compound	space group	method	remark	result	expt.
Na2CdGe2Se6	Cc	OFR2	-	a 7.530 Å; lattice parameter b 13.169 Å; unit-cell parameter c 12.069 Å; ∠(a, c) 98.51 degrees	-
MgIn2S4	Imma	PBE+D3	-	a 7.639 Å; lattice parameter b 7.554 Å; unit-cell parameter c 10.697 Å	-
skutterudite iridium triarsenide	-	vdW-DF3-opt2	-	a 8.545 Å	a = 8.467 Å
Ca4GdO(BO3)3	Cm	HSE06+D3	-	a 8.019 Å; lattice parameter b 15.877 Å; unit-cell parameter c 3.522 Å; ∠(a, c) 101.26 degrees	a = 8.105, b = 16.032, c = 3.56 Å (295 K, powder XRD, on the paper's own axes)
γ-silver tungsten oxide	-	revPBE+D3	D3 may have made this false	a 9.406 Å	a = 9.335 Å (powder X-ray diffraction)
antiperovskite tetrairon mononitride	-	OFR2	-	a 3.762 Å	a = 3.8 Å (γ' (cubic))
eitelite Na$_2$MgC$_2$O$_6$	-	LAK	-	a 4.906 Å; unit-cell parameter c 16.222 Å	a = 4.939, c = 16.382 Å (single crystal, synchrotron single-crystal XRD)
rock-salt calcium monoselenide	-	PBE	-	a 5.959 Å	a = 5.91 Å (host lattice for dilute Eu2+ doping)
Co$_2$Na$_7$O$_6$	C2/c, No. 15	PBE	-	a 14.870 Å; lattice parameter b 5.795 Å; unit-cell parameter c 10.583 Å; ∠(a, c) 105.00 degrees	-
CePt	Cmcm	B3LYP	-	a 4.024 Å; lattice parameter b 11.699 Å; unit-cell parameter c 4.417 Å	a = 3.884, b = 10.845, c = 4.516 Å (diffraction, on the paper's own axes)
SmK$_3$As$_2$S$_8$	C2/c, No. 15	PBEsol	-	a 10.323 Å; lattice parameter b 18.838 Å; unit-cell parameter c 8.885 Å; ∠(a, c) 117.47 degrees	-
osmium(VIII) oxide (OsO$_4$)	C2/c, No. 15	PBEsol	-	a 9.735 Å; lattice parameter b 4.737 Å; unit-cell parameter c 8.850 Å; ∠(a, c) 116.38 degrees	-